First-principles data

Formula  Symmetry  Case  Functional  Remark  Result  measured
Mn2AlSi  I4/mmm  spins ferromagnetic  DFT (PBEsol)  -  E_form -0.30 eV atom⁻¹  -
Ti3PtO  Pm-3m  -  DFT (PBEsol)  -  minimum optical phonon frequency ω_min at the Γ point (imaginary modes negative) 115.9 cm⁻¹  -
C7H8Cl2O4  C2  at 2 GPa  rVV10  doubtful  effective mass of electrons 4.53 m₀  -
MnGeF4  R-3m  -  rVV10  -  Hill shear modulus 22.86 GPa; E_VRH 63.63 GPa; maximum spin magnetic moment on a single atom 4.443 μ_B; νH 0.392  -
zirconium trisulfide  Cmcm  +1.5% uniaxial strain along [001], other dimensions held  GFN1-xTB (tight binding)  doubtful: it relaxed to a cell whose proportions differ from the given one's by over 8%  effective mass of electrons 0.65 m₀  -
CaIn2Te4  I422  -  DFT (PBEsol)  -  E_form -0.61 eV atom⁻¹  -
pentacene  P-1  -  SCAN+rVV10  -  volume 8.9 Å³ per atom  volume = 9.94 Å³/atom (200 K, diffraction)
phenanthrene (C14H10)  -  at 1.5 GPa  MACE-MPA-0+D3(BJ) (machine-learned potential)  doubtful: it relaxed to a cell whose proportions differ from the given one's by over 8%  minimum optical phonon frequency ω_min at the Γ point (imaginary modes negative) 49.16 cm⁻¹  -
Ba2GaTaO6  Fm-3m  -  DFT-LDA  -  calculated band gap 3.93 eV  -
Mg4S2SeTe  P3m1  -  PET-MAD-S 1.6 (machine-learned potential)  -  Hill shear modulus 18.11 GPa; E_VRH 48.26 GPa; elastic stiffness constant C11 74.34 GPa; elastic stiffness constant C12 37.34 GPa; elastic stiffness constant C13 33.72 GPa; elastic stiffness constant C33 74.48 GPa  -
La6FeCoSn2  I4mm  -2% uniaxial strain along [100]  DFT (PBEsol)  -  unit cell dimension c 10.46 Å; theoretical density 7.118 g/cm3; average nearest-neighbor distance 2.772 Å; min. Co–1NN distance 2.589 Å; longest center-to-vertex distance in the Co coordination polyhedron 2.627 Å; mean lateral strain ε_lat 0.547 %  -
carbon diselenide  P4_2/mnm  -  rVV10  doubtful  effective mass of electrons 0.80 m₀  -